Computed values

| Formula | Symmetry | Case | measured | Functional | Remark | Result |
|---|---|---|---|---|---|---|
| SiTe2 (silicon ditelluride) | Pna21 | - | - | r2SCAN | - | shear modulus 12 GPa; Young's modulus 29 GPa |
| ScNiC2 | Amm2 | (102) face, no spin | - | PBEsol | - | surface energy 1.79 J/m² |
| defect chalcopyrite manganese gallium sulfide | - | (121) face | - | r2SCAN | - | surface energy 0.59 J/m² |
| AlH2SI3 | P21 | - | - | HSE06 | - | calculated least direct gap 4.40 eV |
| ScSbO4 | Cmmm | temperature: 300 | - | Boltzmann equation in PBEsol | - | mean lattice thermal conductivity at 300 K by the Boltzmann equation in PBEsol 28.89 W/(m K); lattice thermal conductivity in its worst direction at 300 K by the Boltzmann equation in PBEsol 17.33 W/(m K); ratio of the best direction's lattice thermal conductivity to the worst's at 300 K by the Boltzmann equation in PBEsol 2.53; mean width of the phonons, as a share of their frequency, at 300 K by the Boltzmann equation in PBEsol 1.08 %; share of the lattice thermal conductivity that is tunnelling between modes at 300 K by the Boltzmann equation in PBEsol 0.86 % |
| Nb2SiTe4 | P21/c | - | - | r2SCAN+rVV10 | - | formation energy -0.57 eV per atom |
| Li2CuSb | P63/mmc | - | - | r2SCAN | - | free path beyond which half of the heat is carried at 300 K by the Boltzmann equation in r2SCAN 35.9 nm; share of the heat-carrying phonons' scattering that is by four-phonon collisions in r2SCAN at 300 K 13 % |
| Ta9WGa6C2 | P312 | - | - | r2SCAN | - | formation energy -0.44 eV per atom |
| SnGeTe2 | Cc | - | - | strained cells' stresses (r2SCAN) | - | longitudinal modulus, as AMSET was given it 55 GPa |
| ScSbSe3 | Pnma | - | - | r2SCAN+D4 | - | volume 26.4 Å³ per atom |
| antifluorite dirhodium phosphide | - | - | - | r2SCAN | - | spin polarisation of the current, negative for the minority spin 0.00 %; lowest plasma frequency of any direction 6.88 eV; highest plasma frequency of any direction 6.88 eV; resistivity times mean free path 9.6 10⁻¹⁶ Ω m²; resistivity times mean free path, along the best axis 9.6 10⁻¹⁶ Ω m²; resistivity times mean free path, along the worst axis 9.6 10⁻¹⁶ Ω m² |
| ZnSiAs2 | P-42c | (211) surface | - | r2SCAN+rVV10 | - | surface energy 0.96 J/m² |
| CuTcO4 | P3121 | temperature: 300 | - | Boltzmann equation in r2SCAN+U | - | mean width of the phonons, as a share of their frequency, at 300 K by the Boltzmann equation in r2SCAN+U 39.3 % |
| eta-Mn3N2 | I4/mmm | - | - | r2SCAN | - | net magnetic moment 0.00 μB per atom |
| MgScS2 | R-3m | spin-orbit: if heavy | - | r2SCAN with the coupling to phonons | - | Sommerfeld coefficient γ in r2SCAN, with any correction for spin-orbit coupling 5.44 mJ/(mol K²) |
| 8H-SiC | P63mc | - | SiC (8-layer polytype, P63mc): size of the birefringence = 0.0377 (doped, at 584 nm, interference fringes in a prism); SiC (phase not stated): refractive index = 2.55 | r2SCAN, of the electrons alone, at long wavelengths | - | birefringence 0.031; refractive index 2.568 |
| VO(AsO4) (vanadyl arsenate) | P4/n | - | - | r2SCAN+U | - | static dielectric constant 13.3 |
| Ag3Ru4Te8SBr | Pmn21 | - | - | r2SCAN+rVV10 | - | volume 22.6 Å³ per atom |
| NaCoPtO4 | P4122 | (210) surface, no spin | - | r2SCAN | may be polar | surface energy 1.58 J/m² |
| MgZrAlB6 | Pbam | - | - | r2SCAN | - | formation energy -0.44 eV per atom |
| Cu2MoO4 | R-3 | temperature: 300 | - | Boltzmann equation in r2SCAN+U | - | mean width of the phonons, as a share of their frequency, at 300 K by the Boltzmann equation in r2SCAN+U 23.6 % |
| molybdic oxide-II | - | - | MoO3 (Pnma): formation enthalpy = -755.3 kJ/mol (298 K) | r2SCAN+D4 | - | formation energy -2.07 eV per atom |
| MgTi3O | P4/mmm | - | - | r2SCAN | - | largest atomic moment 0.60 μB; magnetisation 0.00 T; size of the spin polarisation at Fermi level 0.00 %; lead of parallel spins over the best other order -6 meV per magnetic atom |
| Cu2WO4 | R-3 | - | - | r2SCAN | - | net magnetic moment 0.00 μB per atom |
| Cs2In2O3 | Pnc2 | - | - | r2SCAN+rVV10 | - | formation energy -1.54 eV per atom |
| NiSnSi2O7 | C2 | - | - | r2SCAN+U | - | density 4.66 g/cm³; energy above competing phases 42 meV/atom |
| Mn16Ge3SbTe8 | Cmmm | - | - | r2SCAN | - | formation energy -0.38 eV per atom |
| TlPbZrNbO6 | R3m | - | - | r2SCAN | - | density 8.12 g/cm³; energy above competing phases 41 meV/atom; cohesive energy 5.91 eV/atom |
| CdBeSi2N4 | Pmn21 | - | - | r2SCAN+rVV10 | - | density 4.86 g/cm³; energy above competing phases 130 meV/atom; cohesive energy 5.25 eV/atom |
| Cs3SrSiS4I | C2/c | - | - | r2SCAN | - | formation energy -1.63 eV per atom |
| MnCr2O6 | P42/mnm | - | - | r2SCAN | - | formation energy -2.12 eV per atom |
| Sr3W2O7 | I4/mmm | - | - | r2SCAN | - | shear modulus 73 GPa; Young's modulus 190 GPa |